{"formula": "Li₂TlPO₄", "sg": "No. 121", "case": "-1.5% [100] uniaxial strain", "xc": "LDA+SOC", "remark": "without LO-TO splitting", "highest zone-center phonon [cm⁻¹]": 986}
{"formula": "Ir₄S₃OCl₄", "sg": "No. 156", "xc": "rVV10", "remark": "without LO-TO splitting", "highest zone-center phonon [cm⁻¹]": 457}
{"formula": "hexagonal chromium disilicide", "case": "uniaxial [112̄0] strain of +4.5%, laterally clamped", "xc": "HSE06 hybrid DFT", "remark": "without LO-TO splitting", "highest zone-center phonon [cm⁻¹]": 495, "measured": "unstrained CrSi2 (P6422): highest zone-centre phonon 456 cm⁻¹ (single crystal, 295 K, circularly polarised Raman)"}
{"formula": "Ba₂MgAs₂", "sg": "No. 36", "xc": "PET-MAD-S 1.6 (machine-learned potential)", "remark": "without LO-TO splitting", "highest zone-center phonon [cm⁻¹]": 255}
{"formula": "potassium tellurate (K₂TeO₄)", "sg": "No. 121", "xc": "r2SCAN+D3(BJ)-ATM", "remark": "without LO-TO splitting", "highest zone-center phonon [cm⁻¹]": 800}
{"formula": "ordered Ge₀.₂Si₀.₈C", "sg": "No. 119", "xc": "DFT (PBEsol)", "remark": "without LO-TO splitting", "highest zone-center phonon [cm⁻¹]": 909}
{"formula": "ordered In₀.₇₅Ga₀.₂₅N", "sg": "No. 6", "xc": "DFT (PBEsol)", "remark": "without LO-TO splitting", "highest zone-center phonon [cm⁻¹]": 611}
{"formula": "TiSi₃C₄", "sg": "No. 25", "xc": "DFT (PBEsol)", "remark": "without LO-TO splitting", "highest zone-center phonon [cm⁻¹]": 825}
{"formula": "In₄Al₂As₃Sb₃", "sg": "No. 156", "case": "at the lattice parameters of In₄Ga₂As₃Sb₃", "xc": "DFT (PBEsol)", "remark": "without LO-TO splitting", "highest zone-center phonon [cm⁻¹]": 331}
{"formula": "magnesium indium selenide (MgIn₂Se₄)", "sg": "No. 121", "case": "+1.6% (110) biaxial strain", "xc": "r2SCAN meta-GGA", "remark": "without LO-TO splitting", "highest zone-center phonon [cm⁻¹]": 273}
{"formula": "CsKIn₂O₂", "sg": "No. 8", "case": "under +2.4% shear between [001] and [010]", "xc": "HSE06 hybrid DFT", "remark": "without LO-TO splitting", "highest zone-center phonon [cm⁻¹]": 397}
{"formula": "CaZr₂TeO₈", "sg": "No. 65", "xc": "DFT (PBEsol)", "remark": "without LO-TO splitting", "highest zone-center phonon [cm⁻¹]": 770}
{"formula": "TiAu₂Ga", "sg": "No. 194", "xc": "DFT (PBEsol)", "remark": "without LO-TO splitting", "highest zone-center phonon [cm⁻¹]": 226}
{"formula": "GaAl₅Sb₆", "sg": "No. 156", "xc": "r2SCAN meta-GGA", "remark": "without LO-TO splitting", "highest zone-center phonon [cm⁻¹]": 332}
{"formula": "M'-yttrium tantalate", "sg": "No. 13", "case": "-1.5% (010) biaxial strain", "xc": "DFT (PBEsol)", "remark": "without LO-TO splitting", "highest zone-center phonon [cm⁻¹]": 815, "measured": "unstrained YTaO4 (M' (modified monoclinic), P2/c): highest zone-centre phonon 818 cm⁻¹ (powder, Raman-active modes only, Raman spectroscopy)"}
{"formula": "Ag₃Pd", "sg": "No. 139", "case": "at the lattice parameters of Ag₃Cu", "xc": "PET-OMat-S (machine-learned potential)", "remark": "without LO-TO splitting", "highest zone-center phonon [cm⁻¹]": 190}
{"formula": "Ta2TiSi3C6", "sg": "P3m1", "case": "+3.6% shear strain between [0001] and [11-20]", "xc": "MACE-MPA-0 (machine-learned potential)", "remark": "without LO-TO splitting", "highest zone-center phonon [cm⁻¹]": 693}
{"formula": "SrZn₅", "sg": "No. 191", "case": "at the lattice parameters of SrPt₅", "xc": "HSE06 hybrid DFT", "remark": "without LO-TO splitting", "highest zone-center phonon [cm⁻¹]": 202}
{"formula": "rock-salt PbSe", "sg": "Fm-3m", "case": "-2.4% uniaxial strain along [111]", "xc": "DFT (PBEsol)", "remark": "without LO-TO splitting", "highest zone-center phonon [cm⁻¹]": 62, "measured": "unstrained PbSe (NaCl type, Fm-3m): zone-centre TO phonon 44 cm⁻¹ (77 K)"}
{"formula": "HfGe₂TiO₈", "sg": "No. 65", "xc": "r2SCAN meta-GGA", "remark": "without LO-TO splitting", "highest zone-center phonon [cm⁻¹]": 831}
{"formula": "Mg2Zn2S3Se", "sg": "P3m1", "xc": "DFT (PBEsol)", "remark": "without LO-TO splitting", "highest zone-center phonon [cm⁻¹]": 384}
{"formula": "HfTi₂V₆Mn₃", "sg": "No. 71", "case": "(001) plane strained biaxially by -3.6%, remaining dimensions unchanged", "xc": "DFT (PBEsol)", "remark": "without LO-TO splitting", "highest zone-center phonon [cm⁻¹]": 341}
{"formula": "Cs₄AgI₃", "sg": "No. 65", "xc": "r2SCAN meta-GGA", "remark": "without LO-TO splitting", "highest zone-center phonon [cm⁻¹]": 65}
{"formula": "AgInSn", "sg": "No. 186", "xc": "DFT (PBEsol)", "remark": "without LO-TO splitting", "highest zone-center phonon [cm⁻¹]": 138}
{"formula": "Li₂SnSe₃", "sg": "No. 44", "xc": "r2SCAN meta-GGA", "remark": "without LO-TO splitting", "highest zone-center phonon [cm⁻¹]": 353}
{"formula": "CaVO₃", "sg": "No. 63", "xc": "HSE06 hybrid DFT", "remark": "without LO-TO splitting", "highest zone-center phonon [cm⁻¹]": 972}
{"formula": "Si₃Ge₂Sn", "sg": "No. 44", "xc": "DFT (PBEsol)", "remark": "without LO-TO splitting", "highest zone-center phonon [cm⁻¹]": 451}
{"formula": "LaPtAsO₆", "sg": "No. 149", "xc": "r2SCAN meta-GGA", "remark": "without LO-TO splitting", "highest zone-center phonon [cm⁻¹]": 717}
{"formula": "RbLi2BiBr3Cl3", "sg": "P1", "xc": "DFT (PBEsol)", "remark": "without LO-TO splitting", "highest zone-center phonon [cm⁻¹]": 282}
{"formula": "Cu₂SiSe₃", "sg": "No. 44", "case": "external pressure of 0.5 GPa", "xc": "PET-OMat-S (machine-learned potential)", "remark": "without LO-TO splitting", "highest zone-center phonon [cm⁻¹]": 409}
{"formula": "NaCaCO3F", "sg": "P-6m2", "xc": "SevenNet-0 (machine-learned potential)", "remark": "without LO-TO splitting", "highest zone-center phonon [cm⁻¹]": 1400}
{"formula": "HfGaSi", "sg": "No. 74", "xc": "PET-OMat-S (machine-learned potential)", "remark": "without LO-TO splitting", "highest zone-center phonon [cm⁻¹]": 362}